1. HfPd2Cu (space group Pmmn): DFT (r2SCAN) density 12.37 g/cm³, mean distance to the nearest neighbour 2.716 Å, lattice constant a 4.563 Å, lattice constant b 5.556 Å, lattice constant c 4.816 Å, shortest distance from Pd to another atom 2.709 Å
2. Fe2Pd3Pt2Ni (space group Amm2): DFT-PBEsol density 13.52 g/cm³, mean distance to the nearest neighbour 2.580 Å, lattice constant a 2.687 Å, lattice constant b 5.375 Å, lattice constant c 14.97 Å, mean distance from the Pd site to its 13 nearest neighbours 2.750 Å
3. TiFeCoIn (space group #216): DFT-PBEsol density 8.661 g/cm³, mean distance to the nearest neighbour 2.585 Å, lattice constant a 5.970 Å, mean distance from the In site to its 8 nearest neighbours 2.585 Å
4. Ca₂ScNbO₆ (space group #123): DFT (r2SCAN) density 4.037 g/cm³, mean distance to the nearest neighbour 2.107 Å, lattice constant a 4.004 Å, lattice constant c 8.059 Å, mean distance from the Nb site to its 6 nearest neighbours 1.979 Å
5. L10 CoPt (space group #123): DFT-PBEsol density 16.33 g/cm³, mean distance to the nearest neighbour 2.623 Å, lattice constant a 2.656 Å, lattice constant c 3.662 Å, mean distance from the Co site to its 12 nearest neighbours 2.634 Å; vs experiment: a = 2.691, c = 3.684 Å (diffraction); CoPt (phase not stated): density = 15.74 g/cm³ (annealed, partially ordered)
6. Sc₃IrRhGe (space group #139): DFT (r2SCAN) density 7.970 g/cm³, mean distance to the nearest neighbour 2.803 Å, lattice constant a 4.486 Å, lattice constant c 20.82 Å, mean distance from the Ge site to its 12 nearest neighbours 3.008 Å
7. MoMnSe₄ (space group #12): rev-vdW-DF2 density 6.387 g/cm³, mean distance to the nearest neighbour 2.476 Å, lattice constant a 13.54 Å, lattice constant b 3.376 Å, lattice constant c 5.873 Å, β of the conventional cell 115.3 °
8. ordered Sn₀.₅Ge₀.₅O₂ (space group #82): hybrid DFT (HSE06) density 3.607 g/cm³, mean distance to the nearest neighbour 1.772 Å, lattice constant a 5.448 Å, mean distance from the Sn site to its 4 nearest neighbours 1.933 Å
9. AgGaSnSe₄ (space group #74): DFT-PBEsol density 6.064 g/cm³, mean distance to the nearest neighbour 2.587 Å, lattice constant a 7.698 Å, lattice constant b 7.875 Å, lattice constant c 11.06 Å, mean distance from the Ga site to its 6 nearest neighbours 2.613 Å; vs experiment: AgGaSnSe4 (tetragonal): density = 5.419 g/cm³ (calculated from X-ray cell)
10. Ni₂PdCuIn₂ (space group #187): DFT (r2SCAN) density 9.604 g/cm³, mean distance to the nearest neighbour 2.545 Å, lattice constant a 4.388 Å, lattice constant c 5.361 Å, mean distance from the Pd site to its 11 nearest neighbours 2.756 Å
11. La₆Sn₃Se₂ (space group #139): DFT (r2SCAN) density 5.574 g/cm³, mean distance to the nearest neighbour 2.962 Å, lattice constant a 5.453 Å, lattice constant c 27.00 Å, mean distance from the Se site to its 5 nearest neighbours 2.844 Å
12. RaSr₂RhO₅ (space group #71): DFT (r2SCAN) density 6.982 g/cm³, mean distance to the nearest neighbour 2.230 Å, lattice constant a 3.856 Å, lattice constant b 6.078 Å, lattice constant c 11.86 Å, mean distance from the Ra site to its 10 nearest neighbours 2.968 Å
13. Al₇P₂Bi₃Sb₂ (space group #8): DFT (r2SCAN) density 4.831 g/cm³, mean distance to the nearest neighbour 2.548 Å, lattice constant a 30.52 Å, lattice constant b 4.269 Å, lattice constant c 6.035 Å, β of the conventional cell 101.4 °
14. MgGa₂Te₄ (space group #5): DFT (r2SCAN) density 4.903 g/cm³, mean distance to the nearest neighbour 2.663 Å
15. Ga₂NP (space group #31): DFT (r2SCAN) density 4.968 g/cm³, mean distance to the nearest neighbour 2.061 Å, lattice constant a 3.496 Å, lattice constant b 6.159 Å, lattice constant c 5.725 Å, mean distance from the Ga site to its first shell of neighbours 2.039 Å
16. Cs₂SnCl₄I₂ (space group #139): DFT (r2SCAN) density 3.929 g/cm³, mean distance to the nearest neighbour 2.859 Å, lattice constant a 8.012 Å, lattice constant c 10.27 Å, mean distance from the Cs site to its 12 nearest neighbours 3.898 Å